Simulation summary

compound, space group, system, measured, method, remark, result
triphylite (lithium iron(II) phosphate), -, -, formation enthalpy = -1616 kJ/mol (high-temperature drop calorimetry), PBE+U, -, formation energy -2.49 eV/atom
LiZnN, F-43m, +0.8% biaxial strain in the (110) plane, unstrained LiZnN (F-43m): band gap = 1.98 eV (photoacoustic spectroscopy), HSE06@PBE, -, calculated Eg (direct) 1.832 eV
TaVN₂, "Pmm2, #25", -, -, PET-MAD-S 1.6 (machine-learned potential), -, lowest ω_opt(Γ) (< 0 if imaginary) 236.1 cm⁻¹
TaNb2CN2, Imm2, "+2% biaxial strain in the (010) plane, other dimensions held", -, DFT-PBE, -, avg. NN distance rNN 2.190 Å; shortest bond length from N to its first coordination sphere 2.210 Å; maximum first-shell N–neighbour separation r_max 2.399 Å
Mn3Fe3Cd2, P-6m2, -, -, DFT (LDA), -, net magnetization 0.86 μB per atom
ordered Ge₀.₁₂₅Si₀.₈₇₅, "Amm2, #38", -, -, optB86b-vdW, doubtful, electron effective mass 0.32 m0
CuAu-I ordered GaInAs2, P-4m2, -1% biaxial strain in the (001) plane, -, DFT-r2SCAN, -, mean atomic volume 25.3 Å³/atom
TiWN₂, "P6̄m2, #187", -, -, rev-vdW-DF2, "doubtful: the average over energy may be far from the value at the Fermi level itself, and can even change the other way", density of electronic states g(E) within roughly 0.2 eV on either side of the Fermi level 0.460 states/eV per atom
AgSn₄, "P6̄m2, #187", -, -, DFT (LDA), without LO-TO splitting, highest optical phonon frequency at Γ 130 cm⁻¹
Cs2TiF6, P-3m1, +2.4% uniaxial strain along [1-100], "unstrained Cs2TiF6 (P-3m1): volume = 18.59 Å³/atom (295 K, diffraction)", DFT-r2SCAN, -, mean atomic volume 18.5 Å³/atom
MgMnSe₂, "I4₁/amd, #141", -, -, DFT-PBE, -, calculated VBM–CBM gap 0.86 eV
LaScTa2O8, Cm, -, -, SevenNet-0 (machine-learned potential), -, compression modulus 88 GPa
Hg4SnSe4Te, R3m, on the lattice of Cd4SnSe4Te, -, DFT-PBE, -, avg. NN distance rNN 2.871 Å; Hg-site bond length averaged over the 6 nearest neighbours 2.935 Å
Mn3Sn, P63/mmc, -, volume = 15.77 Å³/atom (diffraction), PET-OMat-S (machine-learned potential), -, mean atomic volume 14.0 Å³/atom
SrMgDySbO₆, "F4̄3m, #216", -, -, DFT-PBE, -, D_calc 5.668 g/cm3; avg. NN distance rNN 2.195 Å; lattice parameter along the a axis 8.324 Å; Mg-site bond length averaged over the 12 nearest neighbours 2.945 Å
GaBP₂, "P4̄m2, #115", "-3% biaxial strain in the (001) plane, other dimensions held", -, B3LYP, -, calculated Eg (direct) 2.079 eV
LiBa₂Fe₃O₆, "Fmmm, #69", -, -, PBE+U, -, lattice parameter along the a axis 8.563 Å; unit-cell parameter b 11.76 Å; lattice constant c 14.30 Å
Ti₄VCN₄, "R3m, #160", -, -, DFT-PBE, -, formation energy -1.43 eV/atom
PdNiGe, "P6₃/mmc, #194", -, -, PET-OMat-S (machine-learned potential), -, mean atomic volume 13.8 Å³/atom
PdGe (palladium monogermanide), "P6₃/mmc, #194", -, PdGe (Pnma): volume = 15.75 Å³/atom (diffraction), PET-MAD-S 1.6 (machine-learned potential), -, mean atomic volume 20.2 Å³/atom
MgZn2O3, C2/m, -, -, DFT-PBEsol, -, lattice parameter along the a axis 15.62 Å; unit-cell parameter b 3.013 Å; lattice constant c 5.199 Å; D_calc 5.843 g/cm3; avg. NN distance rNN 2.114 Å; conventional-cell β 109.4 °
B2 CuZn, -, -, "density = 8.32 g/cm³ (zhanghengite, calculated from X-ray cell), a = 2.94 Å (β-brass, CsCl type, 298 K)", DFT-PBE, -, D_calc 8.180 g/cm3; avg. NN distance rNN 2.571 Å; lattice parameter along the a axis 2.969 Å; Cu-site bond length averaged over the 8 nearest neighbours 2.571 Å
beta-quartz silicon(IV) oxide, -, -, SiO2 (phase not stated): formation enthalpy = -910.9 kJ/mol (298 K), DFT-r2SCAN, -, formation energy -3.01 eV/atom
normal spinel dizinc stannate, -, -, -, DFT-PBE, -, mean atomic volume 12.0 Å³/atom